Calculated properties

crystal & symmetry & system & theory & remark & result & measured \\
\hline
Bi2GaSb3Te9 & Cm, No. 8 & two-dimensional (2D) nanosheet, 2 layers & N12 & doubtful & E_vac − E_CBM 4.43 eV & - \\
Al13Ge2P10Sb5 & C2, No. 5 & far pair & PBEsol & - & binding energy Eb of the defect pair (negative for attraction) -0.185 eV & - \\
MgTe & R3m & Bi substituting for Te (site 1 of 3), 1 in 21 & HSE06 & - & ΔE_sub 2.88 eV & - \\
HgO2Sr & R-3m, No. 166 & - & PBEsol & - & V/N 19.9 A^3/atom & HgO2Sr (P3221): volume = 20.14 Å³/atom (diffraction) \\